First-principles data

* AsPO₂F₆ in P1̄, at 4 GPa: rVV10 (remark: without LO-TO splitting) top zone-centre optical mode 1130 cm-1
* HfTi2O in Cmmm: DFT-r2SCAN (remark: without LO-TO splitting) top zone-centre optical mode 543 cm-1
* Au₄Si in I4̄2m, -1.5% uniaxial strain along [110]: PET-OMat-S (machine-learned potential) (remark: without LO-TO splitting) top zone-centre optical mode 297 cm-1
* Cd₂OS in Pnma: DFT-r2SCAN (remark: without LO-TO splitting) top zone-centre optical mode 519 cm-1
* RhKTe₂ in P3̄m1: DFT-PBEsol (remark: without LO-TO splitting) top zone-centre optical mode 205 cm-1
* SrZrO2Se in P4mm: PET-OMAD-S (machine-learned potential) (remark: without LO-TO splitting) top zone-centre optical mode 474 cm-1
* lonsdaleite Si, +1% uniaxial strain along [0001]: modified Tersoff (force field) (remark: without LO-TO splitting) top zone-centre optical mode 610 cm-1 [lab value: unstrained Si (4-layer polytype, P63/mmc): highest zone-centre phonon = 516 cm⁻¹ (powder, Raman at room temperature)]
* L10 CuAu: DFT-r2SCAN (remark: without LO-TO splitting) top zone-centre optical mode 193 cm-1